{"compound": "ScLaO3", "space_group": "P-6m2", "method": "DFT-PBEsol", "CBM effective mass [m_e]": 0.52}
{"compound": "antifluorite Na2Se", "method": "mBJ", "CBM effective mass [m_e]": 0.38}
{"compound": "Cu4IBr3", "space_group": "P-43m", "method": "DFT-PBEsol", "CBM effective mass [m_e]": 0.13}
{"compound": "BeZnS2", "space_group": "P-4m2", "system": "+0.5% uniaxial strain along [100]", "method": "DFT-r2SCAN", "CBM effective mass [m_e]": 0.41}
{"compound": "rock-salt LiI", "system": "-1.5% equibiaxial strain in (001)", "method": "DFT (LDA)", "CBM effective mass [m_e]": 0.57}
{"compound": "KLaO2", "space_group": "R-3m", "method": "PBEsol+D3(BJ)", "CBM effective mass [m_e]": 0.83}
{"compound": "K4HBr3", "space_group": "Pm-3m", "method": "rSCAN", "CBM effective mass [m_e]": 0.83}
{"compound": "Ruddlesden-Popper TiSr2O4", "space_group": "I4/mmm", "system": "-2% equibiaxial strain in (001)", "method": "DFT-PBE", "remark": "doubtful", "CBM effective mass [m_e]": 0.58}
{"compound": "ZnSr2N2", "space_group": "I4/mmm", "method": "TPSS", "CBM effective mass [m_e]": 0.31}
{"compound": "rutile GeO2", "system": "external pressure of 6 GPa", "method": "r2SCAN+D3(BJ)", "CBM effective mass [m_e]": 0.27}
{"compound": "zinc-blende ZnS", "system": "+1.5% equibiaxial strain in (001)", "observed": "unstrained ZnS (zincblende, F-43m): electron mass = 0.34 m_e (average mass at zone centre)", "method": "DFT-r2SCAN", "CBM effective mass [m_e]": 0.19}
{"compound": "VLuSe4", "space_group": "I41/amd", "method": "DFT-PBE", "remark": "doubtful: the gap is so narrow that the bands may be inverted", "CBM effective mass [m_e]": 0.48}
{"compound": "Cd2MgTe3", "space_group": "I-4m2", "method": "DFT-r2SCAN", "CBM effective mass [m_e]": 0.13}
{"compound": "Ca4Se3S", "space_group": "Pm-3m", "method": "DFT-PBE", "CBM effective mass [m_e]": 0.39}
{"compound": "Al3P2N", "space_group": "Cmc21", "method": "DFT-r2SCAN", "remark": "doubtful", "CBM effective mass [m_e]": 0.36}
{"compound": "alpha-Ga2O3", "space_group": "R-3c", "observed": "Ga2O3 (alpha (corundum, rhombohedral), R-3c): electron mass = 0.316 m_e (film, along c, infrared ellipsometry)", "method": "PBE+D3", "CBM effective mass [m_e]": 0.23}
{"compound": "3C-SiC", "space_group": "F-43m", "system": "-2% uniaxial strain along [001]", "observed": "unstrained SiC (zincblende, F-43m): electron mass = 0.31 m_e", "method": "DFT-PBE", "remark": "doubtful: the result may have an error that comes from the set-up or the analysis", "CBM effective mass [m_e]": 0.30}
{"compound": "PbBrCl", "space_group": "P4/nmm", "method": "GLLB-SC", "remark": "doubtful", "CBM effective mass [m_e]": 0.61}
{"compound": "Li4H3Cl", "space_group": "Pm-3m", "method": "DFT-PBE", "CBM effective mass [m_e]": 0.54}
{"compound": "fluorite CdF2", "space_group": "Fm-3m", "observed": "electron mass = 0.4 m_e", "method": "DFT-PBEsol", "CBM effective mass [m_e]": 0.37}
{"compound": "GaAlN2", "space_group": "P3m1", "system": "+1% biaxial strain in the (11-20) plane", "method": "PBEsol+D3", "CBM effective mass [m_e]": 0.22}
{"compound": "CuAu-ordered AlGaAs2", "space_group": "P-4m2", "system": "uniaxial [001] strain of -0.8%", "method": "DFT-PBEsol", "remark": "doubtful", "CBM effective mass [m_e]": 0.08}
{"compound": "CsCl-type CsBr", "space_group": "Pm-3m", "system": "external pressure of 4 GPa", "method": "DFT-PBEsol", "CBM effective mass [m_e]": 0.47}
{"compound": "AlSb", "space_group": "F-43m", "system": "strained +1.8% in shear between [001] and [110]", "observed": "unstrained AlSb (F-43m): electron mass = 0.3 m_e (approximate)", "method": "mBJ", "remark": "doubtful", "CBM effective mass [m_e]": 0.33}
{"compound": "zircon-type LuAsO4", "system": "constrained to the LuVO4 lattice", "method": "DFT-r2SCAN", "CBM effective mass [m_e]": 0.42}
{"compound": "Tl2SiF6", "space_group": "Fm-3m", "method": "DFT-PBEsol", "CBM effective mass [m_e]": 0.53}
{"compound": "Mg4Te3Se", "space_group": "Cm", "method": "vdW-DF-C09", "CBM effective mass [m_e]": 0.21}
{"compound": "YRbS2", "space_group": "R-3m", "method": "rVV10", "CBM effective mass [m_e]": 0.55}
{"compound": "PdK2C2", "space_group": "P-3m1", "system": "ε = +1.5% along [0001], all other strain components zero", "method": "GLLB-SC", "CBM effective mass [m_e]": 0.49}
{"compound": "rock-salt LiF", "method": "DFT-PBEsol", "CBM effective mass [m_e]": 0.89}
{"compound": "Bi2O2Se", "space_group": "I4/mmm", "system": "+2.25% biaxial strain in the (001) plane, other dimensions held", "observed": "unstrained Bi2O2Se (body-centred tetragonal, I4/mmm): electron mass = 0.14 m_e (single crystal, in the basal plane, 10 K, ARPES)", "method": "DFT-r2SCAN", "CBM effective mass [m_e]": 0.17}
{"compound": "HgZn2S2Te", "space_group": "P3m1", "method": "DFT-r2SCAN", "CBM effective mass [m_e]": 0.09}